Simulation summary

Compound & Symmetry & Case & Functional & Remark & Result & experimental value \\
\hline
orthorhombic WB4 & Immm, No. 71 & +0.75% biaxial strain in the (001) plane & PBEsol & - & lattice parameter a 2.980 Å; unit-cell edge length b 4.989 Å; c-axis lattice parameter 5.763 Å; mass per unit volume 8.803 g/cc; mean nearest-neighbour distance 1.871 Å; shortest B–X distance (X in the first shell) 1.787 Å & unstrained WB4 (P63/mmc): density 10.158 g/cm³ \\
cubic CaAu5 & F-43m, No. 216 & -2% biaxial strain in the (111) plane & PBEsol & - & lattice parameter a 7.668 Å; mass per unit volume 15.11 g/cc; mean nearest-neighbour distance 2.838 Å; shortest Au–X distance (X in the first shell) 2.669 Å; maximum first-shell Au–neighbour separation r_max 3.400 Å; perpendicular strain ε_⊥ along the (111) normal 1.939 % & unstrained CaAu5 (F-43m): a = 7.747 Å (powder) \\
orthorhombic Ba3TaTi2O9 & Cmmm, No. 65 & - & PBEsol & - & lattice parameter a 5.672 Å; unit-cell edge length b 17.01 Å; c-axis lattice parameter 4.011 Å; mass per unit volume 7.144 g/cc; mean nearest-neighbour distance 2.151 Å; shortest Ti–X distance (X in the first shell) 1.979 Å & - \\
orthorhombic Mg5ZnO6 & Cmmm, No. 65 & - & PBEsol & - & lattice parameter a 4.221 Å; unit-cell edge length b 12.67 Å; c-axis lattice parameter 4.221 Å; mass per unit volume 4.163 g/cc; mean nearest-neighbour distance 2.102 Å & - \\
orthorhombic PHF2 & P212121, No. 19 & - & r2SCAN+D3(BJ) & - & lattice parameter a 4.265 Å; unit-cell edge length b 6.098 Å; c-axis lattice parameter 7.500 Å; mass per unit volume 2.383 g/cc; mean nearest-neighbour distance 1.507 Å; shortest F–X distance (X in the first shell) 1.600 Å & - \\
orthorhombic MnNi2V2O8 & Cmce, No. 64 & - & PBE+U & - & lattice parameter a 6.146 Å; unit-cell edge length b 11.53 Å; c-axis lattice parameter 8.484 Å & - \\
trigonal AlBNAs & P3m1, No. 156 & - & rev-vdW-DF2 & - & lattice parameter a 2.646 Å; c-axis lattice parameter 9.218 Å; mass per unit volume 3.766 g/cc; mean nearest-neighbour distance 2.087 Å & - \\
MnS & R-3m & +0.8% uniaxial strain along [0001] & PBE & - & lattice parameter a 3.634 Å; c-axis lattice parameter 8.891 Å; mass per unit volume 4.263 g/cc; mean nearest-neighbour distance 2.568 Å; shortest Mn–X distance (X in the first shell) 2.568 Å; maximum first-shell Mn–neighbour separation r_max 2.568 Å & unstrained MnS (cubic): density 3.99 g/cm³ (298 K) \\
trigonal NaCdFeF6 & P321, No. 150 & - & PBE+U & - & lattice parameter a 9.315 Å; c-axis lattice parameter 5.106 Å & - \\
orthorhombic Si3Ge2Sn & Imm2, No. 44 & +2.4% biaxial strain in the (001) plane & r²SCAN & - & lattice parameter a 4.109 Å; unit-cell edge length b 4.129 Å; c-axis lattice parameter 16.84 Å; mass per unit volume 4.048 g/cc; mean nearest-neighbour distance 2.461 Å; shortest Sn–X distance (X in the first shell) 2.574 Å & - \\
TiNbGe2Si2 & C2 & - & PBEsol & - & lattice parameter a 4.879 Å; unit-cell edge length b 8.413 Å; c-axis lattice parameter 4.976 Å; mass per unit volume 6.373 g/cc; mean nearest-neighbour distance 2.575 Å; lattice angle β of the conventional cell 119.2 deg & - \\
monoclinic ZrTi2CrC4 & C2/m, No. 12 & +0.5% biaxial strain in the (001) plane & PBEsol & - & lattice parameter a 10.21 Å; unit-cell edge length b 3.103 Å; c-axis lattice parameter 5.271 Å; mass per unit volume 5.789 g/cc; mean nearest-neighbour distance 2.137 Å; shortest Ti–X distance (X in the first shell) 2.113 Å & - \\
trigonal Ti4Al2CN & P-3m1, No. 164 & at 5 GPa & PBEsol & - & lattice parameter a 2.977 Å; c-axis lattice parameter 13.44 Å; mass per unit volume 4.370 g/cc; mean nearest-neighbour distance 2.247 Å; shortest Al–X distance (X in the first shell) 2.793 Å; maximum first-shell Al–neighbour separation r_max 2.977 Å & Ti2AlC0.5N0.5 (alloy, hexagonal, P63/mmc) at ambient pressure: density 4.2 g/cm³ (polycrystal, experimental density) \\
orthorhombic Cd3SSeTe & Imm2, No. 44 & - & PBE & - & lattice parameter a 4.431 Å; unit-cell edge length b 4.432 Å; c-axis lattice parameter 18.65 Å; mass per unit volume 5.223 g/cc; mean nearest-neighbour distance 2.673 Å; shortest Te–X distance (X in the first shell) 2.826 Å & - \\
Cs2Ge2Br3I3 & Pmmm & at 1.5 GPa & PBE & - & lattice parameter a 5.502 Å; unit-cell edge length b 5.743 Å; c-axis lattice parameter 11.76 Å; mass per unit volume 4.608 g/cc; mean nearest-neighbour distance 3.048 Å; shortest Br–X distance (X in the first shell) 2.751 Å & - \\
Li2AuSn & F-43m & at 4.5 GPa & PBEsol & - & lattice parameter a 6.326 Å; mass per unit volume 8.648 g/cc; mean nearest-neighbour distance 2.739 Å; shortest Au–X distance (X in the first shell) 2.739 Å; maximum first-shell Au–neighbour separation r_max 2.739 Å; volume strain ε_V -5.725 % & Li2AuSn (F-43m) at ambient pressure: a = 6.438 Å (diffraction) \\
WSeTe & - & sheet & PBE & - & lattice parameter a 3.438 Å; mean nearest-neighbour distance 2.620 Å; height difference Δz between the highest and lowest atoms 3.500 Å; shortest Te–X distance (X in the first shell) 2.729 Å; maximum first-shell Te–neighbour separation r_max 2.729 Å & - \\
WC-type NbN & P-6m2, No. 187 & - & PBEsol & - & lattice parameter a 2.929 Å; c-axis lattice parameter 2.851 Å; mass per unit volume 8.380 g/cc; mean nearest-neighbour distance 2.212 Å & a = 2.95 Å (WC type, Nb-rich limit of homogeneity range); NbN (cubic, Fm-3m): density 8.47 g/cm³ (298 K) \\
4H-ZnS & P63mc & - & PBE & - & lattice parameter a 3.850 Å; c-axis lattice parameter 12.60 Å; mass per unit volume 4.001 g/cc; mean nearest-neighbour distance 2.359 Å & a = 3.82, c = 12.48 Å (4H); ZnS (wurtzite, P63mc): density 4.09 g/cm³ (natural mineral) \\
Sr2Cr4O9F2 & C2/m & - & PBE+U & - & lattice parameter a 14.32 Å; unit-cell edge length b 3.888 Å; c-axis lattice parameter 9.970 Å; lattice angle β of the conventional cell 133.2 deg & - \\
Zr2CoNiSi4 & Pm & +0.75% biaxial strain in the (001) plane & PBEsol & - & lattice parameter a 5.226 Å; unit-cell edge length b 3.719 Å; c-axis lattice parameter 6.072 Å; mass per unit volume 5.806 g/cc; mean nearest-neighbour distance 2.392 Å; shortest Ni–X distance (X in the first shell) 2.288 Å & - \\
trigonal W4Se3Te5 & P3m1, No. 156 & - & rev-vdW-DF2 & - & lattice parameter a 3.446 Å; c-axis lattice parameter 27.43 Å; mass per unit volume 9.479 g/cc; mean nearest-neighbour distance 2.647 Å & - \\
hexagonal ZrRuSi & P-62m, No. 189 & at 12 GPa & PBEsol & - & lattice parameter a 6.539 Å; c-axis lattice parameter 3.592 Å; mass per unit volume 8.256 g/cc; mean nearest-neighbour distance 2.518 Å; shortest Zr–X distance (X in the first shell) 2.665 Å; maximum first-shell Zr–neighbour separation r_max 2.966 Å & ZrRuSi (P-62m) at ambient pressure: a = 6.684, c = 3.672 Å (diffraction) \\
trigonal Zr2VCN2 & P-3m1, No. 164 & - & PBE & doubtful & lattice parameter a 3.197 Å; c-axis lattice parameter 7.654 Å; mass per unit volume 6.702 g/cc; mean nearest-neighbour distance 2.222 Å & - \\
trigonal CdHgSTe & P3m1, No. 156 & +0.5% uniaxial strain along [0001] & PBE & - & lattice parameter a 4.451 Å; c-axis lattice parameter 7.322 Å; mass per unit volume 6.248 g/cc; mean nearest-neighbour distance 2.650 Å; shortest Cd–X distance (X in the first shell) 2.553 Å; maximum first-shell Cd–neighbour separation r_max 2.806 Å & - \\
YCo4Ni2Ga6 & Immm & - & PBE & - & lattice parameter a 5.061 Å; unit-cell edge length b 8.166 Å; c-axis lattice parameter 8.624 Å & - \\
Al3B5As8 & Cm & -1% biaxial strain in the (010) plane & r²SCAN & - & lattice parameter a 12.59 Å; unit-cell edge length b 3.597 Å; c-axis lattice parameter 12.10 Å; mass per unit volume 4.453 g/cc; mean nearest-neighbour distance 2.056 Å; shortest Al–X distance (X in the first shell) 2.147 Å & - \\
trigonal ZrNb2V3N6 & P3m1, No. 156 & +2% uniaxial strain along [0001] & PBE & - & lattice parameter a 2.911 Å; c-axis lattice parameter 16.40 Å; mass per unit volume 7.089 g/cc; mean nearest-neighbour distance 2.146 Å; shortest N–X distance (X in the first shell) 2.079 Å; maximum first-shell N–neighbour separation r_max 2.533 Å & - \\
rhombohedral AgIn2 & R-3m, No. 166 & - & PBE & - & lattice parameter a 3.249 Å; c-axis lattice parameter 23.40 Å; mass per unit volume 7.857 g/cc; mean nearest-neighbour distance 3.075 Å & - \\
W3S4Se2 & - & sheet, -3% uniaxial strain along a shortest lattice vector & PBEsol & - & lattice parameter a 3.092 Å; unit-cell edge length b 16.64 Å; mean nearest-neighbour distance 2.413 Å; height difference Δz between the highest and lowest atoms 3.331 Å; shortest W–X distance (X in the first shell) 2.384 Å; maximum first-shell W–neighbour separation r_max 2.534 Å & - \\
PtLiSi & F-43m & - & PBEsol & - & lattice parameter a 5.670 Å; mass per unit volume 8.383 g/cc; mean nearest-neighbour distance 2.455 Å; shortest Si–X distance (X in the first shell) 2.455 Å; maximum first-shell Si–neighbour separation r_max 2.455 Å & - \\
orthorhombic Ni2BiGaO5 & Cmcm, No. 63 & - & PBE+U & - & lattice parameter a 3.652 Å; unit-cell edge length b 5.982 Å; c-axis lattice parameter 21.75 Å & - \\